Simulation summary

| crystal | symmetry | system | experiment | theory | remark | result |
|---|---|---|---|---|---|---|
| SrGd2Sc2O7 | I4/mmm, tetragonal | - | - | PBE+U | - | heat of formation -3.70 eV per atom |
| carbon dioxide (CO2) | Pnma, orthorhombic | at 4 GPa | CO2 (alpha-CO2 (cubic), Pa-3): highest zone-centre phonon 2344 cm⁻¹ (film, 65 K, infrared transmission spectroscopy) | LDA | without LO-TO splitting | ω_max(Γ) 2443 cm-1 |
| UPTe | P4/nmm | - | UPTe (UGeTe type, I4/mmm): ordered moment 1.4 μB (for U) | HSE06 | doubtful: it relaxed to a cell whose proportions differ from the given one's by over 8% | average DOS within approximately ±0.2 eV of the Fermi level 0.258 states/eV per atom; spin polarisation of the electronic states near the Fermi level 26.46 %; max. atomic spin moment ms 1.948 Bohr magnetons |
| CaCoNiGa2 | P42/mmc | - | - | HSE12 | - | average DOS within approximately ±0.2 eV of the Fermi level 0.359 states/eV per atom |
| Na3NO3Se | R3c, rhombohedral | on the lattice of Ag3NO3Se | - | vdW-DF-cx | - | calculated electronic band gap 2.52 eV |
| C5H5NSe3 | P-1, triclinic | - | - | rVV10 | - | me* 0.80 m_e |
| CuNi5Mn2 | I4/mmm | - | - | rev-vdW-DF2+SOC | - | average DOS within approximately ±0.2 eV of the Fermi level 1.004 states/eV per atom; max. atomic spin moment ms 3.226 Bohr magnetons; max. abs. orbital moment on a single atom 0.022 Bohr magnetons |
| ordered TaSe0.75S1.25 | R3m, rhombohedral | - | - | rVV10 | - | lowest Γ-point phonon frequency excluding acoustic modes (imaginary reported as negative) 78.30 cm-1 |
| Sr4Si3O10 | I4/mmm, tetragonal | - | - | r²SCAN | - | volume 10.7 A^3/atom |
| Kr | P63/mmc | - | Kr (fcc, Fm-3m): bulk modulus 3.4 GPa (0 K) | PET-OMat-S+D3(BJ) (machine-learned potential) | - | B0 4 GPa |
| Mn3Fe2Pd2 | R3m, rhombohedral | on the lattice of Mn3Fe2Co2 | - | HISS | - | average DOS within approximately ±0.2 eV of the Fermi level 0.620 states/eV per atom |
| Mo2RhPt | Cmmm, orthorhombic | - | - | TM | - | heat of formation -0.24 eV per atom |